Simulation summary

Compound & Symmetry & Case & Functional & Remark & Result & experiment \\
\hline
orthorhombic Cd$_2$HgSe$_2$Te & Imm2 & (100) facet, 11.0 Å thin film & PET-OMAD-S (machine-learned potential) & - & surface energy σ 0.25 J/m² & - \\
rhombohedral InSbSnS & R3m & (11$\bar{2}$0) facet, 9.5 Å thin film & optB86b-vdW & doubtful: it includes the strain energy of another functional's geometry & surface energy σ 0.39 J/m² & - \\
trigonal HfTiN & P3m1 & sulfur-on-nitrogen substitution, 1-in-9 replacement & DFT (r2SCAN) & doubtful & substitution energy E$_{sub}$ 1.33 eV & - \\
tetragonal CuCd$_6$InO$_8$ & P$\bar{4}$2m & sodium-on-cadmium substitution (site 3 of 3), 1-in-12 replacement & hybrid DFT (HSE06) & - & substitution energy E$_{sub}$ -1.16 eV & - \\
orthorhombic MgScInS$_4$ & Imma & tellurium-on-sulfur substitution (next to 1 In, 1 Mg and 2 Sc), 1-in-16 replacement & MACE-MPA-0 (machine-learned potential) & - & substitution energy E$_{sub}$ 1.25 eV & - \\
Br$_{6}$GeScTl & P312 & - & TM & - & hole effective mass (harmonic mean over directions) 4.611 m_0 & - \\
orthorhombic Ir$_2$Si & Pnma & gold-on-silicon substitution, 1-in-8 replacement & hybrid DFT (HSE06) & - & substitution energy E$_{sub}$ 4.41 eV & - \\
monoclinic Ba$_2$CaNbO$_6$ & C2/m & - & DFT (r2SCAN) & - & theoretical bandgap energy 0.00 eV & - \\
tetragonal distrontium stannate (Sr$_2$SnO$_4$) & P4$_2$/ncm & rhenium-on-strontium substitution, 1-in-8 replacement & DFT-PBEsol & doubtful: the moment doesn't fit the electron count, so bands are partly filled on this k-mesh & theoretical widest DOS gap near the Fermi level E$_F$ 1.480 eV; theoretical gap between the highest occupied and lowest unoccupied levels 0.000 eV & undoped Sr2SnO4 (Cmce): optical gap = 4.6 eV (roughly, at an unstated temperature, by optical absorption) \\
orthorhombic cesium trifluorostannate (CsSnF$_3$) & Pnma & neutral fluorine vacancy (site 2 of 3), calculated in a cell of 40 atoms & AM05 & - & net μ$_{spin}$ per cell 1 Bohr magnetons; max. atomic spin moment m$_s$ 0.666 Bohr magnetons & - \\
La2ZnCd2Ga2 & Cm & - & BEEF-vdW & - & average DOS within approximately ±0.4 eV of the Fermi level 0.630 states/eV per atom & - \\
Pd5Al2 & C2/c & - & AM05 & - & theoretical bandgap energy 0.00 eV & - \\